Calculated properties

antimony telluride (Sb2Te3) (#166), +2% (0001) biaxial strain
functional: PBEsol+D3
volume: 31.0 Å³/atom
measured: unstrained Sb2Te3 (R-3m): volume 31.24 Å³/atom (diffraction)

Nd2CuO4 (I4/mmm)
functional: PET-OMat-S (machine-learned potential)
volume: 13.9 Å³/atom
measured: volume 13.57 Å³/atom (293 K, diffraction)

TiC3O8 (#65)
functional: MACE-MPA-0 (machine-learned potential)
remark: doubtful: it relaxed to a cell whose proportions differ from the given one's by over 8%
volume: 10.1 Å³/atom

PtSb4 (#68)
functional: revTPSS
volume: 24.6 Å³/atom

ordered InP0.5As0.5 (#115), +3% strain applied along the [001] axis
functional: r2SCAN meta-GGA
volume: 27.3 Å³/atom

B4PAsSb2 (#8)
functional: PET-OMAD-S (machine-learned potential)
volume: 15.0 Å³/atom

Ga2Ge2Te5 (P-3m1)
functional: rVV10
volume: 28.5 Å³/atom

4H-silicon carbide, -0.8% (0001) biaxial strain
functional: DFT (PBEsol)
volume: 10.2 Å³/atom
measured: unstrained SiC (R3m): volume 10.35 Å³/atom (diffraction)

Cs2SiP2 (#72), -1.5% strain applied along the [010] axis
functional: DFT (PBEsol)
volume: 31.6 Å³/atom
measured: unstrained Cs2SiP2 (Ibam): volume 32.66 Å³/atom (diffraction)

cubic BaZrO3 (Pm-3m), -2.4% uniaxial strain along [111]
functional: PET-MAD-S 1.6 (machine-learned potential)
volume: 14.7 Å³/atom
measured: unstrained BaZrO3 (Pm-3m): volume 14.73 Å³/atom (diffraction)

Ba3RuMn2O9 (#160)
functional: PET-OMat-S (machine-learned potential)
remark: doubtful
volume: 14.2 Å³/atom

In4TeSe2S (#156)
functional: r2SCAN+rVV10
volume: 30.3 Å³/atom

HgSO4 (F-43m)
functional: DFT (PBE)
volume: 25.8 Å³/atom
measured: HgSO4 (Pmn21): volume 12.65 Å³/atom (diffraction)

ordered W0.5Mo0.5N (#25), +1% (010) biaxial strain
functional: DFT (PBE)
volume: 10.4 Å³/atom

purple plague (AuAl2), 16 GPa
functional: DFT (PBEsol)
volume: 16.2 Å³/atom
measured: AuAl2 (Fm-3m) at ambient pressure: volume 18.00 Å³/atom (diffraction)

Ca3SiSe (#156)
functional: PET-OMat-S (machine-learned potential)
volume: 29.0 Å³/atom